r2SCAN+rVV10 gives PtCs₂I₄ (space group P4/mmm) a volume of 48.7 Å³/atom. BEEF-vdW predicts that Ba₂LiP (space group P6₃/mmc) has a volume of 36.9 Å³/atom. DFT (PBE) predicts that Cd₂HgZr (space group Cmcm) has a volume of 21.4 Å³/atom. r2SCAN meta-GGA predicts that CuBa₂Si (space group Cmcm) has a volume of 28.3 Å³/atom. r2SCAN+U predicts that Fe₂Sr₃O₅ (space group Immm) has a volume of 14.6 Å³/atom. r2SCAN meta-GGA predicts that ZrHfCa₂Sb₂ (space group P4̄m2) has a volume of 26.5 Å³/atom. r2SCAN meta-GGA gives Rb₄SiO₄ (space group I4̄) a volume of 20.8 Å³/atom. r2SCAN meta-GGA gives CaSnB₂O₅ (space group P1) (no spin) a volume of 14.4 Å³/atom. r2SCAN meta-GGA predicts that CaNH (space group P4/nmm) has a volume of 12.8 Å³/atom. rev-vdW-DF2 predicts that K2CuCl3 (space group Cmcm) has a volume of 24.8 Å³/atom. DFT (PBE) gives In₃Y₅ (space group P6₃/mcm) a volume of 29.4 Å³/atom. DFT (PBE) gives RhNb (space group P4/mmm) a volume of 15.9 Å³/atom. In experiments on it, the volume is 15.38 Å³/atom (diffraction). r2SCAN meta-GGA predicts that RhSmSb (space group Pnma) has a volume of 22.0 Å³/atom. DFT (PBE) predicts that Th5GeS4 (space group I4/mmm) has a volume of 24.4 Å³/atom. r2SCAN+rVV10 gives TlAlSi3P4 (space group Cm) a volume of 23.5 Å³/atom. r2SCAN meta-GGA gives BaSrTi2O6 (space group Fm-3m) a volume of 12.3 Å³/atom. r2SCAN meta-GGA gives TaYRa₂O₆ (space group Fm3̄m) a volume of 15.6 Å³/atom. BEEF-vdW gives Pd6Ga2P (space group P-62m) a volume of 15.2 Å³/atom. r2SCAN+rVV10 gives CuTlO (space group C2/m) a volume of 19.5 Å³/atom. r2SCAN meta-GGA predicts that CeTaC2 (space group Pnma) has a volume of 14.3 Å³/atom. r2SCAN meta-GGA predicts that BaScSnS (space group Cmcm) has a volume of 27.9 Å³/atom. r2SCAN meta-GGA predicts that ZnCoGe (space group P4/nmm) has a volume of 13.7 Å³/atom. r2SCAN+rVV10 predicts that BeRaSe₂ (space group C2/c) has a volume of 26.6 Å³/atom. r2SCAN meta-GGA gives Th₂N₂S (space group P3̄m1) a volume of 19.4 Å³/atom.